Simulation summary

According to DFT (PBEsol), Na₂ZnSnSe₄ (No. 121) (remark: doubtful) has an average ε∞ of 5.883 and a static refractive index n(0) averaged over directions of 2.426.
At the HSE06 hybrid DFT level, SnGeTe₂ (No. 6) shows a GeTe–SnTe mixing energy (R3m endmembers as reference) of 19.61 meV per atom.
According to WC, CaNiN (P42/mmc) has a min. optical phonon freq. at Γ (imag. as negative) of 116.4 cm-1.
According to HSE06 hybrid DFT, In₂GaAlP₄ (No. 160) has a calculated Eg of 1.78 eV. When Al0.25Ga0.25In0.5P (alloy, F-43m) is measured, the band gap is 2.25 eV (disordered alloy, at direct-indirect crossover composition).
At the GAM level, TeSe₂ (No. 5) shows a calculated direct band gap of 0.767 eV.
At the r2SCAN meta-GGA level, Ta₅In₃ (No. 65) shows a min. optical phonon freq. at Γ (imag. as negative) of 88.02 cm-1.
At the MACE-MPA-0 (machine-learned potential) level, SrCuSi₃ (No. 107) shows a formation enthalpy of -0.27 eV atom⁻¹.
According to DFT (PBEsol), Na2CdBr4 (Cmmm) (remark: without LO-TO splitting) has a highest optical phonon frequency at Γ of 185 cm-1.
At the r2SCAN+SOC level, SnGe₂Si₅ (No. 25) shows an average volume per atom of 22.4 Å3/atom.
At the r2SCAN meta-GGA level, Cs2PdS2 (Immm) (remark: without LO-TO splitting) shows a highest optical phonon frequency at Γ of 310 cm-1.
At the DFT-LDA level, GaAl₂As₃ (No. 156) ((10-10) in-plane biaxial strain of -1%) shows a calculated direct band gap of 1.114 eV.
According to DFT (PBEsol), Ga₂AlPAs₂ (No. 8) has an incompressibility of 75 GPa.
According to DFT (PBEsol), Y₅Te (No. 123) has a min. optical phonon freq. at Γ (imag. as negative) of 59.45 cm-1.
According to DFT (PBEsol), IrRuCu2Al4 (P3m1) has an average volume per atom of 14.3 Å3/atom.
At the HSE06 hybrid DFT level, Ba₃PtO₄ (No. 139) ((001) in-plane biaxial strain of +1%, no out-of-plane cell relaxation) shows a calculated direct band gap of 3.075 eV, a strain energy per atom of 3.620 meV per atom and a mean in-plane normal stress in the tension-positive convention of 3.116 GPa.
At the RPA@r2SCAN level, RhNiCuGa (No. 216) shows a formation enthalpy of -0.37 eV atom⁻¹.
At the HSE06 hybrid DFT level, Cu₂AlBSe₄ (No. 82) (under uniaxial strain of +3% in the [001] direction) shows an average volume per atom of 19.6 Å3/atom.
According to HSE06 hybrid DFT, indium monosulfide (InS) (No. 58) has a calculated direct band gap of 2.545 eV. Experiment gives it a smallest direct gap of 2.58 eV (orthorhombic, single crystal, 10 K, optical absorption).
At the rVV10 level, ZrHf₂SSe₅ (No. 156) (under uniaxial strain of -1% in the [11-20] direction) shows a strain energy per atom of 0.861 meV per atom and a σ (uniaxial, tension positive) of -1.095 GPa.
At the TPSS level, zinc silicate (Zn₂SiO₄) (No. 65) shows an average volume per atom of 9.7 Å3/atom. Experimentally, Zn2SiO4 (R-3) has a volume of 12.42 Å³/atom (diffraction).
At the DFT (PBEsol) level, Sn₆SiO₈ (No. 216) (pressure: 10 GPa) shows a min. optical phonon freq. at Γ (imag. as negative) of -97.96 cm-1.
According to r2SCAN+D3(BJ)-ATM, Fr₂K₂OBr₂ (No. 139) (remark: without LO-TO splitting) has a highest optical phonon frequency at Γ of 245 cm-1.
At the OFR2 level, MgZr₂Rh₃ (No. 123) (remark: doubtful: it includes the strain energy of another functional's geometry) shows a formation enthalpy of -0.75 eV atom⁻¹.
At the r2SCAN+SOC level, La₃In₂ (No. 71) ((010) in-plane biaxial strain of -3.6%) shows an average volume per atom of 30.7 Å3/atom.
According to r2SCAN meta-GGA, Ta₂Si₃C₅ (No. 156) (under uniaxial strain of -1.5% in the [0001] direction) has an average volume per atom of 11.8 Å3/atom.
At the r2SCAN meta-GGA level, NaMoCl₆ (No. 148) shows an a-axis length of 6.346 Å, a unit-cell parameter c of 17.53 Å, a calculated density of 2.703 g/cm³, a mean nearest-neighbour (NN) spacing of 2.397 Å, a minimum first-shell distance around Cl of 2.337 Å and a first-shell Cl bond distance (max.) of 2.337 Å.
At the DFT-LDA level, AlPS2Se2 (C2) (remark: without LO-TO splitting) shows a highest optical phonon frequency at Γ of 533 cm-1.
At the HSE06 hybrid DFT level, NbIr (No. 123) ((110) in-plane biaxial strain of -0.8%) shows a calculated Eg of 0.00 eV. In the lab, unstrained NbIr (phase not stated) shows a band gap of 0 eV (a metal, no gap).
At the MS1 level, YWB₄ (No. 191) shows a calculated Eg of 0.00 eV.
At the r2SCAN meta-GGA level, PtSn3S8 (R-3m) shows an average electron effective mass of 0.49 m_0.
At the WC level, SnSi9 (I-4) shows an average volume per atom of 21.5 Å3/atom.
According to DFT (PBEsol), NbV₃O₁₀ (No. 1) has a formation enthalpy of -2.37 eV atom⁻¹.